First-principles data

At the MS2 level, defect chalcopyrite mercury selenogallate (I-4) shows an atomic volume of 26 Å³ per atom.
At the PBEsol level, lacunar spinel V4GaSe8 (F-43m) shows an E_f of -0.8 eV atom⁻¹.
At the r2SCAN level, MgBr2 (P-3m1) shows an atomic volume of 28 Å³ per atom.
At the r2SCAN+D4 level, indium trifluoride (InF3) (R-3c) shows a length of lattice vector a of 5.210 Å and a lattice parameter c of 14.665 Å. In the lab, it shows a = 5.419, c = 14.43 Å (VF3 type).
According to r2SCANh, SnMgSrSe4 (Fdd2) (structure relaxed with r2SCAN+rVV10) has a calculated direct band gap of 2.97 eV.
According to r2SCAN+D3, spinel zinc manganese oxide (remark: with HSE06's ε∞) has a top Γ-point phonon frequency ν_max with the long-range dipole-dipole (LO-TO) correction of 741 cm-1.
At the revPBE+D3 level, hcp holmium (P6_3/mmc) shows a length of lattice vector a of 3.548 Å and a lattice parameter c of 5.516 Å. In experiments on it, a = 3.578, c = 5.618 Å (α, hP2, 298 K).
At the HSE06 level, Ag8GeS6 (Pna21) shows an atomic volume of 21 Å³ per atom. In the lab, it shows a volume of 19.99 Å³/atom (diffraction).
At the BLYP level, spinel cadmium selenochromite shows an E_f of -0.6 eV atom⁻¹.
According to rVV10, half-Heusler SnCoTi has a spin magnetic moment of Ti of 0.24 μB and a spin magnetic moment of Co of 0.34 μB.
At the optB88-vdW level, thulium nickel borocarbide (TmNi2B2C) (I4/mmm) (remark: 4f moments left out) shows a net magnetic moment μ of 0.0 μB/atom.
At the revTPSS level, ZnCs2Ge3S8 (P2_1/c) shows a calculated E_gap of 2.4 eV. As measured, ZnCs2Ge3S8 (phase not stated) has a band gap of 3.32 eV.
At the BLYP level, HT-lithium cobalt dioxide shows an atomic volume of 8 Å³ per atom. Experiment gives it a volume of 8.06 Å³/atom (diffraction).
According to mBJ, BiAgP2Se6 (R-3) (structure relaxed with r2SCAN+rVV10) has a calculated E_gap of 1.9 eV. In the lab, it shows a band gap of 1.6 eV (an indirect gap, at 20 K, by optical transmission, on a thin flake).
At the rVV10 level, CdCl2-type nickelous iodide shows a spin magnetic moment of Ni of 1.24 μB. As measured, it has an ordered moment of 1.6 μB (for Ni, 4.2 K, neutron diffraction).
According to r2SCAN+D3, ZrGeTe4 (Cmc2_1) has a length of lattice vector a of 4.004 Å, a lattice parameter b of 16.181 Å and a lattice parameter c of 11.063 Å. As measured, it has a = 3.986, b = 15.95, c = 11.021 Å (orthorhombic layered, single crystal XRD, on the paper's own axes).
According to optB86b-vdW, D024 Pd3Hf (P6_3/mmc) has a length of lattice vector a of 5.618 Å and a lattice parameter c of 9.217 Å. In experiments on Pd3Hf (P63/mmc), a = 5.606, c = 9.211 Å (TiNi3 type).
At the PBEsol level, chromous fluoride (CrF2) (P2_1/c) shows a length of lattice vector a of 3.612 Å, a lattice parameter b of 4.601 Å, a lattice parameter c of 5.447 Å and a beta of 120.45 °. Experimentally, it has a = 3.505 Å (diffraction cell quoted from ICSD 31827, on the paper's own axes).
According to PBE+D3, BaV2O6·H2O (P2_12_12_1) has an elastic tensor component C33 of 36.6 GPa, an elastic tensor component C44 of 13.9 GPa and an elastic tensor component C66 of 25.5 GPa.
According to PBEsol, NiYSi3 (Cmmm) has a length of lattice vector a of 3.899 Å, a lattice parameter b of 20.873 Å and a lattice parameter c of 3.917 Å. As measured, NiYSi3 (Cmmm) has a = 3.93, b = 21.021, c = 3.96 Å (single crystal, single-crystal X-ray diffraction, on the paper's own axes).
At the r2SCAN+rVV10, corrected for spin-orbit coupling level, cotunnite-type PbBr2 (Pnma) shows a calculated E_gap of 2.9 eV. When it is measured, the band gap is 4.23 eV (from exciton spectrum).
At the PBE0 level, B1 potassium iodide shows an ion-clamped dielectric constant of 2.67. Experiment gives it an electronic permittivity of 2.7 (table mostly at 300 K).
According to optB86b-vdW, dimercury sulfate (Hg2SO4) (P2/c) has an E_f of -1.0 eV atom⁻¹. As measured, it has a formation enthalpy of -741.99 kJ/mol, or -1.0986 eV/atom (298 K).
At the optB88-vdW level, hexagonal lanthanum sesquioxide shows an elastic tensor component C33 of 133 GPa, an elastic tensor component C44 of 62.7 GPa and an elastic tensor component C66 of 40.8 GPa.
At the r2SCANh level, Ti2Sm2O5S2 (I4/mmm) (remark: 4f levels left out) shows a calculated direct band gap of 1.85 eV. As measured, Ti2Sm2O5S2 (I4/mmm) has a band gap of 2.13 eV.
According to r2SCAN+D3, CeRhAs (Pnma) has a length of lattice vector a of 7.568 Å, a lattice parameter b of 4.398 Å and a lattice parameter c of 7.144 Å. When it is measured, a = 7.535, b = 4.308, c = 7.365 Å (on the paper's own axes).
At the LC-ωPBE level, Pb4V2O21Se6 (Fdd2) (with r2SCAN cell and atomic positions) shows a calculated direct band gap of 8.89 eV.
At the r2SCAN with independent particles and HSE06's gap level, hexagonal perovskite Ta4Ba5O15 (with r2SCAN cell and atomic positions) shows an ion-clamped dielectric constant of 4.26.
At the r2SCAN level, aluminate sodalite WAl6Ca4O16 (I-43m) shows an E_f of -3.2 eV atom⁻¹.
According to r2SCAN0, α-iron tetraphosphide has an E_f of -0.2 eV atom⁻¹.
At the PBE0 level, aluminium nitride (AlN) (with r2SCAN cell and atomic positions) shows a calculated E_gap of 6.3 eV. Experimentally, AlN (P63mc) has a band gap of 6.2 eV (2H, direct).
According to r2SCAN+D3, C15 V2Ta (Fd-3m) has a bulk elastic modulus of 216 GPa. Experiment gives it a bulk modulus of 194 GPa (resonant ultrasound spectroscopy).